DFT results

According to DFT-PBEsol, α-GeTe in R3m has a theoretical smallest direct gap of 0.506 eV.
At the DFT-PBEsol level, GaSrGeH in P3m1 (-2% equibiaxial strain in (10-10)) (remark: without LO-TO splitting) shows a highest zone-center phonon of 1114 cm-1.
At the DFT-PBE level, MgZn2O3 in Cm (-1% biaxial strain in the (001) plane) shows an electron effective mass of 0.22 m_e.
According to DFT-PBEsol, NbZrCN in P4mm (ordering with P4mm symmetry, 17% of pairs unlike) has a density of states within about 0.4 eV of the Fermi level of 0.380 states/eV per atom.
According to WC, Mn2CaBaO6 in P4/mmm (remark: not the ground state) has a density of states at the Fermi level of 0.265 states/eV per atom, a spin polarisation near the Fermi level of 99.18 % and a largest spin moment on one atom of 2.623 μB.
According to SevenNet-0 (machine-learned potential), Sn2GaCuO6 in R3 has a shear modulus (Hill average) of 48.88 GPa, a Young's modulus (Hill average) of 131.7 GPa, an elastic constant C11 of 262.6 GPa, an elastic constant C12 of 141.2 GPa, an elastic constant C13 of 89.33 GPa and an elastic constant C33 of 173.3 GPa.
Experiment gives unstrained ZrO2 (monoclinic, P21/c) a highest zone-centre phonon of 753 cm⁻¹ (powder, Raman spectroscopy). At the DFT-PBE level, rutile-type ZrO2 (+3.6% equibiaxial strain in (001), other strain components zero) (remark: without LO-TO splitting) shows a highest zone-center phonon of 672 cm-1.
According to HSE06@PBE, Ta2AgLiO6 in R32 (+3% equibiaxial strain in (0001)) has a theoretical smallest direct gap of 3.989 eV.
At the DFT-PBEsol level, NbZrHfN3 in P3m1 (+1.6% equibiaxial strain in (0001)) shows a density of states within about 0.2 eV of the Fermi level of 0.353 states/eV per atom, an energy relative to the unstrained cell of 8.083 meV/atom and a mean in-plane stress, positive in tension of 7.191 GPa.
At the DFT-PBEsol level, a 2D form of WTaS2Se2 shows a mean distance to the nearest neighbour of 2.454 Å, a height between the outermost atoms of 3.437 Å, a lattice constant a of 3.296 Å, a lattice constant b of 5.704 Å and a mean distance from the W site to its 6 nearest neighbours of 2.476 Å.
Measurements on unstrained ZnSe0.5Te0.5 (alloy, F-43m) find a band gap of 2.3 eV. According to GW (G0W0@PBE), ordered ZnSe0.5Te0.5 in P-4m2 (+1% equibiaxial strain in (100)) has a theoretical smallest direct gap of 1.686 eV.
According to vdW-DF-C09, tetragonal RuNb (pressurized to 15 GPa) has a mean Fermi velocity of 4.952 10⁵ m/s.
At the DFT-PBE level, CdAu4Na2S4 in Ibam shows a density of 6.979 g/cm³, a mean distance to the nearest neighbour of 2.477 Å, a lattice constant a of 6.831 Å, a lattice constant b of 10.23 Å, a lattice constant c of 14.64 Å and a mean distance from the Na site to its 8 nearest neighbours of 3.218 Å.
According to DFT-r2SCAN, Ag2Se in Fm-3m (+2.4% equibiaxial strain in (001)) has an energy relative to the unstrained cell of 0.967 meV/atom and a mean in-plane stress, positive in tension of 0.424 GPa.
At the DFT-PBE level, InCr2LiF8 in I422 (-2.4% equibiaxial strain in (001)) shows a strain normal to the (001) plane of 1.241 %.
According to r2SCAN+rVV10, CdZnSe2 in P-4m2 (+2% biaxial strain in the (001) plane) has a hole mass (harmonic mean over directions) of 0.264 m_e.
According to DFT-PBEsol, Ga3AsP2O12 in C2 (+0.8% equibiaxial strain in (100)) has a lowest optical phonon at the zone centre (negative if imaginary) of 46.41 cm⁻¹, a mean electronic relative permittivity of 2.873 and a long-wavelength refractive index (mean over directions) of 1.695.
According to MS2, NiCu5 in C2/m has a volume of 11 Å³/atom.
According to HSE06@PBE, TaPb2YO6 in P4/mmm (pressurized to 12 GPa) has a theoretical smallest direct gap of 3.159 eV.
According to DFT-HSE06, Ga4In4P5As3 in Cm (-0.8% uniaxial deformation along [010]) has a theoretical smallest direct gap of 1.099 eV.
According to DFT-r2SCAN, WC-type MoN in P-6m2 (+3% equibiaxial strain in (0001), other strain components zero) has a density of states within about 0.2 eV of the Fermi level of 0.569 states/eV per atom and a mean Fermi velocity of 5.967 10⁵ m/s.
At the optB88-vdW level, Al2In2SbAs3 in Pm (remark: doubtful: it includes the strain energy of another functional's geometry) shows a formation energy of -0.3 eV/atom.
According to MACE-MPA-0 (machine-learned potential), SnTi2PbO6 in P4/mmm has a bulk modulus of 181 GPa.
According to PET-MAD-S 1.6+D3(BJ) (machine-learned potential), Al7P3Sb4 in R3m has a lowest optical phonon at the zone centre (negative if imaginary) of 33.78 cm⁻¹.